First-principles data

crystal; symmetry; case; theory; remark; theoretical bandgap [eV]; experiment
Li8GeO6; R-3, No. 148; at the lattice parameters of Li8SnO6; PBE0@PBE; -; 6.00; -
Hf3SiO8; R-3, No. 148; -; HSE06@PBE; -; 5.01; -
beta-NaFeO2-type MgSiN2; -; -; PBE+D3(BJ); -; 4.18; band gap 5.6 eV (wurtzite-type superstructure, orthorhombic, powder, X-ray absorption and emission spectroscopy)
AgBiSe2; P3m1, No. 156; -; r²SCAN; -; 1.29; AgBiSe2 (P-3m1): band gap 0.6 eV (at an unstated temperature)
InGaAl2O6; Cm, No. 8; -; HSE06@PBE; doubtful: the step to a band edge, which was taken from another method's bands, may not hold here; 3.81; -
YLuSi2O7; C2; +2% uniaxial strain along [001]; GGA-PBE; -; 4.78; -
AuNiO2; P63/mmc, No. 194; [1-100] axis strained uniaxially by -3%; GGA-PBEsol; -; 0.00; -
GeSi3; P3m1, No. 156; -; B3LYP; -; 1.97; -
NaYF4; R-3m, No. 166; -; HSE06@PBE; -; 9.02; -
Ga2GeSiO7; Cm, No. 8; -; r²SCAN; -; 3.15; -
SnCdGe2As4; Cm, No. 8; -; WC; -; 0.00; -
CaMg2Sb2; P-3m1, No. 164; [11-20] axis strained uniaxially by +1%; HSE06@PBE; -; 1.33; -
YScN2; P3m1, No. 156; -; HSE06; -; 0.93; -
Mg2HgZnS4; Cm, No. 8; -; PBE0@PBE; -; 3.37; -
LiAgCl2; R-3m; -; PBE0@PBE; -; 4.84; -
LiBiTi2O6; P4/mmm, No. 123; -; HSE03; -; 3.25; -